Simulation summary

Measurements on CuAl (C2/m) find a volume of 14.03 Å³/atom (diffraction). According to DFT (PBEsol), CuAl (P2/m) has a volume of 13.2 Å³/atom.